Simulation summary

Q: What does PBEsol give for NbW5 in P-1?
A: The density of states within about 0.4 eV of the Fermi level is 0.419 states/eV per atom and the highest zone-centre vibration of the computed cell is 276.9 cm⁻¹.

Q: What does r2SCAN give for orthorhombic Mo2PtCo in Pmm2?
A: The volume is 14.0 Å³ per atom.

Measurements on Ta2O5 (Amm2) at ambient pressure find a band gap of 4.0 eV (powder, diffuse reflectance).
Q: What does B1WC give for monoclinic tantalum pentoxide in C2/m (at a pressure of 12 GPa)?
A: The calculated smallest direct gap is 3.488 eV.

Q: What does r2SCAN give for rhombohedral CuPtF6 in R-3?
A: The formation energy is -1.63 eV per atom.

Task: estimate the PBEsol result for trigonal ordered InP0.5Sb0.5 in P3m1.
Answer: shear modulus (Hill average) 24.27 GPa, Young's modulus (Hill average) 62.93 GPa, elastic constant C11 85.65 GPa, elastic constant C12 36.37 GPa, elastic constant C13 29.06 GPa and elastic constant C33 104.0 GPa

Q: What does PET-MAD-S 1.6 (machine-learned potential) give for trigonal InGa2AlAs4 in P3m1?
A: The mean lattice thermal conductivity at 300 K is 20.89 W/(m K), the lattice thermal conductivity across the c axis at 300 K is 24.24 W/(m K), the lattice thermal conductivity along the c axis at 300 K is 14.19 W/(m K) and the mean lattice thermal conductivity at 300 K with a single isotope of each element is 21.12 W/(m K).

Task: estimate the PET-OMat-S (machine-learned potential) result for orthorhombic NbPt2Cu in Pmmm.
Answer: shear modulus (Hill average) 93.14 GPa, Young's modulus (Hill average) 245.3 GPa, Poisson's ratio (Hill average) 0.317, longitudinal speed of sound in a polycrystal 4.826 km/s, transverse speed of sound in a polycrystal 2.498 km/s and elastic Debye temperature 336.1 K

Task: estimate the r2SCAN result for orthorhombic GaAl2As3 in Imm2.
Answer: volume 22.8 Å³ per atom

Q: What does PET-OMat-S (machine-learned potential) give for cubic TaVMoIr in F-43m?
A: The lowest optical phonon at the zone centre (negative if imaginary) is 139.6 cm⁻¹.

Task: estimate the PBEsol result for monoclinic HfTaWMo in Pm (remark: without LO-TO splitting).
Answer: highest zone-center phonon frequency 202 cm⁻¹

Q: What does r2SCAN give for Mn2FeNi in Pmm2 (at 4 GPa)?
A: The density of states within about 0.2 eV of the Fermi level is 1.039 states/eV per atom and the mean Fermi velocity is 2.331 10⁵ m/s.

Q: What does rVV10 give for trigonal NbSn3S8 in P-3m1 (at a pressure of 2 GPa)?
A: The lowest optical phonon at the zone centre (negative if imaginary) is -76.42 cm⁻¹.

Q: What does PBEsol+DMFT give for CoTeO in P4/nmm?
A: The largest lasting moment of a d shell in the paramagnet is 2.811 μB and the largest instantaneous moment of a d shell is 2.858 μB.

Task: estimate the optPBE-vdW result for cubic Ta3InB in Pm-3m.
Answer: formation energy 0.07 eV per atom

Q: What does WC give for rhombohedral InGa3TiSb5 in R3m (remark: doubtful: it includes the strain energy of another functional's geometry)?
A: The formation energy is 0.01 eV per atom.

Task: estimate the PET-OMat-S (machine-learned potential) result for tetragonal zinc aluminum selenide in P-42m.
Answer: formation energy -0.82 eV per atom